formula  space group  theory  result  expt.
TiFeRh<sub>4</sub>Zn<sub>2</sub>  No. 123  r2SCAN  calculated band gap 0.00 eV  -
C<sub>10</sub>H<sub>10</sub>Cl<sub>2</sub>N<sub>6</sub>O<sub>2</sub>Zn  No. 11  r2SCAN+rVV10 shifted to the HSE06 gap  RI at 589 nm (along b) 1.71; refractive index n at 23° from [100] (λ = 589 nm) 1.77; n(589 nm) at 37° from c 1.98  -
ThPd<sub>2</sub>Si<sub>2</sub>  No. 139  r2SCAN  6d-projected electron count per Th site in the occupied bands 2.8; Th 6d-band center vs. E<sub>F</sub> (occupied states) -2.84 eV; 5f-projected electron count per Th site in the occupied bands 0.5; Th 5f-band center vs. E<sub>F</sub> (occupied states) -2.18 eV; 4d-projected electron count per Pd site in the occupied bands 9.2; Pd 4d-band center vs. E<sub>F</sub> (occupied states) -3.84 eV  -
HfTiZnAl  No. 99  r2SCAN  d<sub>NN</sub>(Ti–Zn) 2.79 Å; d<sub>NN</sub>(Ti–Al) 2.85 Å; d<sub>NN</sub>(Hf–Zn) 2.90 Å  -
CaLa<sub>4</sub>Co<sub>2</sub>  No. 2  r2SCAN  5d-projected electron count per La site in the occupied bands 2.4; La 5d-band center vs. E<sub>F</sub> (occupied states) -1.49 eV; 4f-projected electron count per La site in the occupied bands 0.2; La 4f-band center vs. E<sub>F</sub> (occupied states) -1.40 eV; 3d-projected electron count per Co site in the occupied bands 7.9; Co 3d-band center vs. E<sub>F</sub> (occupied states) -1.73 eV  -
V4Si4O13  P-1  r2SCAN+U  d<sub>NN</sub>(Si–O) 1.58 Å; d<sub>NN</sub>(V–O) 1.95 Å  -
EuPo  Fm-3m  r2SCAN+rVV10  absorption cross section per particle volume (C<sub>abs</sub>/V) for a small sphere immersed in water, 400 to 700 nm 4.6 μm²/μm³; absorption cross section per particle volume (C<sub>abs</sub>/V) for a small sphere immersed in water, 700 to 1350 nm 4.1 μm²/μm³  -
Cs5TlPb8  R-3m  r2SCAN  shortest Pb–Pb bond length 3.04 Å; d<sub>NN</sub>(Tl–Pb) 3.21 Å; d<sub>NN</sub>(Cs–Pb) 3.85 Å  -
Ca<sub>5</sub>Rh<sub>2</sub>Sn  No. 140  r2SCAN  principal EFG component V<sub>zz</sub> at the Rh site 2.89 ×10²¹ V/m²; Rh-site field-gradient asymmetry parameter 0.63; principal EFG component V<sub>zz</sub> at the Sn site 0.26 ×10²¹ V/m²; Sn-site field-gradient asymmetry parameter 0.00  -
Cs<sub>2</sub>BaPb<sub>4</sub>  No. 63  r2SCAN  mean Bader basin volume V<sub>Bader</sub> of Cs 45.0 Å^3; mean Bader basin volume V<sub>Bader</sub> of Ba 33.8 Å^3; mean Bader basin volume V<sub>Bader</sub> of Pb 49.3 Å^3  -
CoNiPt  No. 44  r2SCAN  absolute value of the nuclear quadrupole coupling constant of nickel 8.54 MHz; highest pure quadrupole resonance frequency of nickel 4.31 MHz  -
Cs<sub>2</sub>ZrCl<sub>6</sub>  No. 225  r2SCAN+rVV10  volume 30.5 A^3/atom  volume = 31.50 Å³/atom (diffraction)